Task: estimate the rev-vdW-DF2 result for Ti4ZrSe10 (P-3m1) (+1.5% shear strain between [1-100] and [11-20]).
Answer: N(E) within ~0.4 eV of E_F 0.380 states/eV per atom, strain-induced change in total energy 0.716 meV per atom and shear stress τ 0.681 GPa

Task: estimate the SCAN+rVV10 result for Sr3RuFe2Se9 (P-3m1).
Answer: N(E) within ~0.4 eV of E_F 0.717 states/eV per atom, spin polarization around the Fermi energy -30.69 % and maximum site-projected spin moment 3.079 Bohr magnetons

Q: What does HSE06 give for Ba3Mg6Pt3Ag2Au (Fmm2) (-3% biaxial strain in the (010) plane) (remark: doubtful: the average over energy may be far from the value at the Fermi level itself, and can even change the other way)?
A: The N(E) within ~0.4 eV of E_F is 0.375 states/eV per atom.

Q: What does PBEsol give for Nb4Mo2Si3Ge (Immm)?
A: The N(E) within ~0.4 eV of E_F is 0.634 states/eV per atom and the ΔE vs. Amm2 order is -0.875 meV per atom.

Task: estimate the GFN1-xTB (tight binding) result for AgCuAuI2Br2 (C2) (remark: doubtful: it relaxed to a cell whose proportions differ from the given one's by over 8%).
Answer: N(E) within ~0.4 eV of E_F 1.491 states/eV per atom

Q: What does HSE06 give for CrAu2 (Pnma) (at 12 GPa)?
A: The N(E) within ~0.4 eV of E_F is 0.340 states/eV per atom and the maximum site-projected spin moment is 3.992 Bohr magnetons.

Q: What does r²SCAN give for Tl2PbSe3 (P-1) (on the lattice of Tl2GeSe3)?
A: The N(E) within ~0.4 eV of E_F is 0.236 states/eV per atom.

Task: estimate the LDA result for Ti2VReS8 (Imm2).
Answer: N(E) within ~0.4 eV of E_F 0.313 states/eV per atom

As measured, PuPd3 (Pm-3m) has an ordered moment of 0.8 μB (for Pu, below 24 K, by neutron diffraction).
Q: What does LDA (VWN) give for L12 PuPd3 (remark: not the ground state)?
A: The N(E) within ~0.4 eV of E_F is 2.157 states/eV per atom and the maximum site-projected spin moment is 4.549 Bohr magnetons.

Task: estimate the r²SCAN result for TiCoIrAl (P4222).
Answer: N(E) within ~0.4 eV of E_F 0.307 states/eV per atom, spin polarization around the Fermi energy 74.53 % and maximum site-projected spin moment 1.335 Bohr magnetons

Task: estimate the r²SCAN result for CrRhPd6 (P4/mmm) (-3% biaxial strain in the (110) plane) (remark: doubtful).
Answer: N(E) within ~0.4 eV of E_F 1.310 states/eV per atom, maximum site-projected spin moment 3.346 Bohr magnetons, strain-induced change in total energy 16.02 meV per atom and average in-plane stress (tensile positive) -6.250 GPa

Task: estimate the PBEsol result for Ba7Y3C2 (Cmmm).
Answer: N(E) within ~0.4 eV of E_F 1.625 states/eV per atom